DFT results

[PET-OMat-S (machine-learned potential)] tetragonal Ru₂VTa(1 1 0) [P4/mmm, No. 123], 4.1 Å film: surface energy = 2.55 J/m²
[PBEsol] Ru4CoNiAl6 [Cmmm], (010) surface, 18.5 Å film: work function = 4.87 eV
[PBE] Ga6P3Sb2As [C2], (100) surface, 18.4 Å film: ionization potential = 4.81 eV
[SevenNet-0 (machine-learned potential)] WCoB [Pnma]: volume = 10.3 Å³ per atom [experimental value: volume 10.20 Å³/atom (diffraction)]
[PBE] fcc nickel(1 1 0), 4.9 Å film: net magnetic moment = 0.69 μB per atom
[PBE] monoclinic Ti₂ZrHf₂N₅ [C2/m, No. 12], niobium substituting for titanium, 1 in 6: density of states within about 0.4 eV of the Fermi level = 0.368 states/eV per atom
[PBE+D3(BJ)] PbSn3O4 [Amm2], sheet, 1 layer: mean distance to the nearest neighbour = 2.213 Å, height between the outermost atoms = 2.432 Å, lattice constant a = 4.068 Å, lattice constant b = 7.249 Å
[r2SCAN+D3(BJ)] Hf2TiS3Se3 [Cm]: lattice constant a = 18.81 Å, lattice constant b = 3.620 Å, lattice constant c = 5.993 Å, density = 6.007 g/cm³, mean distance to the nearest neighbour = 2.523 Å, β of the conventional cell = 90.38 °
[LDA] trigonal Zn₉SnMg₂O₁₂ [P31m, No. 157] (remark: doubtful: it includes the strain energy of another functional's geometry): formation energy = -1.74 eV per atom
[r²SCAN] trigonal Ge₇C [P3m1, No. 156]: density of states within about 0.2 eV of the Fermi level = 0.100 states/eV per atom
[LDA] wurtzite zinc selenide [P6₃mc, No. 186]: volume = 21.8 Å³ per atom [experimental value: volume 22.39 Å³/atom (diffraction)]
[HSE06@PBE] monoclinic MoWS₂Se₂ [Cm, No. 8]: computed band gap = 1.20 eV [experimental value: MoWS2Se2 (alloy, P63/mmc): optical gap 1.74 eV (nanostructure, UV-Vis absorbance)]
[PBEsol] rhombohedral potassium niobate [R3m, No. 160], hafnium substituting for niobium, 1 in 7: net spin moment of the cell = 0.984 μB, largest spin moment on one atom = 0.063 μB
[LDA] tetragonal Fe₂AsI [P4mm, No. 99], sheet, 1 layer: density of states within about 0.2 eV of the Fermi level = 0.590 states/eV per atom, spin polarisation near the Fermi level = -18.82 %, largest spin moment on one atom = 2.656 μB
[optB88-vdW] orthorhombic TiHfGe₂Si₂(1 1 0) [F222, No. 22], 4.3 Å film (remark: doubtful: it includes the strain energy of another functional's geometry): surface energy = 1.37 J/m²
[r²SCAN] tetragonal Ti₂LaKO₆ [P4/mmm, No. 123], hafnium substituting for lanthanum, 1 in 4: lattice constant a = 3.907 Å, lattice constant c = 7.727 Å, mean distance from the doped site to its 12 nearest neighbours = 2.573 Å, change in volume per atom = -1.392 %
[r²SCAN] monoclinic Sn₃TiS₇Se [Cm, No. 8], neutral sulfur self-interstitial, 24-atom cell: largest shift of a host atom = 1.064 Å
[PBE] tetragonal Pb₄HgPt [I422, No. 97]: lattice constant a = 7.567 Å, lattice constant c = 5.691 Å, density = 12.48 g/cm³, mean distance to the nearest neighbour = 3.071 Å, shortest distance between two atoms = 2.845 Å
[r²SCAN] Heusler Ni₂MnSb(1 1 0) [Fm3̄m, No. 225], 6.3 Å film: net magnetic moment = 1.17 μB per atom
[PBE] FeNi, (110) film, about 9 Å thick ({100} on the underlying cubic axes), with Mn for the outermost Fe: net magnetic moment = 1.88 μB per atom
[HSE06] GaIn₃Se₄, sheet: computed band gap = 2.54 eV
[PBE] monoclinic silicon [C2/m, No. 12], neutral lattice vacancy (site 3 of 4), 48-atom cell: mean outward shift of the defect site's first shell of neighbours = -0.266 Å, largest shift of a host atom = 0.403 Å
[PBEsol] Ta2NbWMo2 [Cmm2]: density of states within about 0.2 eV of the Fermi level = 0.659 states/eV per atom, shear modulus (Hill average) = 82.85 GPa, Young's modulus (Hill average) = 223.4 GPa, Poisson's ratio (Hill average) = 0.348, longitudinal speed of sound in a polycrystal = 5.033 km/s, transverse speed of sound in a polycrystal = 2.430 km/s
[PBEsol] rhombohedral NiPdSi₄(112̄0) [R3̄m, No. 166], 3.9 Å film: density of states within about 0.2 eV of the Fermi level = 0.373 states/eV per atom
[r2SCAN+D3(BJ)] Sb4Se3Te3 [Cm], sheet, 2 layers (remark: doubtful): ionization potential = 4.77 eV
[HSE06@PBE] cadmoselite (cadmium selenide), (101̄0) slab, 14.9 Å film: computed band gap = 1.81 eV [experimental value: bulk CdSe (α, P63mc): band gap 1.74 eV (298 K)]
[PBE] α-cesium bifluoride, neutral cesium-site vacancy, 32-atom cell: net spin moment of the cell = 1 μB, largest spin moment on one atom = 0.050 μB
[PBEsol] trigonal Zr₂HfCN₂ [P3m1, No. 156]: bulk modulus = 264 GPa
[r²SCAN] triclinic Si₉Ge₃N₁₆ [P1, No. 1], neutral nitrogen-site vacancy (site 5 of 16), 28-atom cell: net spin moment of the cell = 1 μB, largest spin moment on one atom = 0.104 μB
[optB88-vdW] orthorhombic MoWSe₄ [Pmma, No. 51], sheet, 1 layer: ionization potential = 5.63 eV
[PBE+D3(BJ)] trigonal W₂S₃Se [P3̄m1, No. 164], arsenic substituting for sulfur (site 2 of 3), 4.17% As: computed widest gap near the Fermi level = 0.331 eV, computed gap between filled and empty levels = 0.000 eV
[PBEsol] rock-salt BaTe [Fm-3m]: volume = 41.9 Å³ per atom [experimental value: volume 42.62 Å³/atom (diffraction)]